Computed values

compound  symmetry  system  measured  theory  remark  result
Cs₂Se₁₅Zr₁₀  P321, No. 150  -  -  r2SCAN  -  magnetic moment 0.00 μB/atom
PdSe₂Th  P2₁/c, No. 14  -  -  r2SCAN  -  calculated VBM–CBM gap 0.88 eV
(110) Mg₂O₄Pd surface  P4₁22, No. 91  -  -  r2SCAN+rVV10  -  VBM depth below vacuum 5.76 eV
cobalt pyrovanadate  P2₁/c, No. 14  -  volume 11.71 Å³/atom (diffraction)  r2SCAN  -  average volume per atom 11.5 Å³ per atom
Pb15NiS32  C2  -  -  HSE06  -  E_form -0.31 eV/atom
CaGePb  Cmcm, No. 63  -  -  r2SCAN  -  D_calc 6.44 g/cm³; atomization energy per atom 3.35 eV/atom; electronic density of states at the Fermi level N(E_F) 0.457 per eV per atom
GeHf₂O₆  C2/c, No. 15  -  -  r2SCAN  -  bulk elastic modulus 215 GPa
BaBeTe₂  I4̄2d, No. 122  neutral beryllium-site vacancy, beryllium chemical potential at its upper limit  -  r2SCAN  -  E_form 1.13 eV
(21̄1̄1) AgHfSe₆Ti₂ surface  P3̄1m, No. 162  -  -  r2SCAN  -  γ_surf 0.38 J/m²
K7Zn4InSe8  Pm  -  -  r2SCAN  -  E_form -1.13 eV/atom
Y6In3O2  I4/mmm  -  -  r2SCAN+rVV10  with most of the surface rearranged  particle elongation (Gibbs–Wulff construction) 1; flatness of the equilibrium crystal habit 1.27; area-weighted mean surface energy from the Wulff construction 1.07 J/m²; E_form (5 nm NP) -1.299 eV/atom; Wulff shape sphericity Ψ 0.93
hexagonal GaO₃Y  P6₃cm, No. 185  -  -  r2SCAN  -  bulk elastic modulus 174 GPa
(201̄) Ba₃Mo₂O₈ surface  C2, No. 5  -  -  r2SCAN+U  -  cation-site H₂O adsorption energy -0.88 eV; cation-site NH₃ adsorption energy -0.65 eV; adsorption energy difference (H₂O minus NH₃) at a metal or metalloid cation site -0.23 eV
Ba₂LaPd₄Y  Pmm2, No. 25  -  -  r2SCAN  -  D_calc 6.95 g/cm³; energy relative to competing phases 27 meV atom⁻¹; atomization energy per atom 4.28 eV/atom; electronic density of states at the Fermi level N(E_F) 0.60 per eV per atom
NiSnO3  R-3  -  -  r2SCAN+U+rVV10  -  G 84 GPa; Young's modulus (Y) 220 GPa
K₂O₁₀S₃  P1̄, No. 2  -  -  r2SCAN+rVV10  -  G 10 GPa; Young's modulus (Y) 25 GPa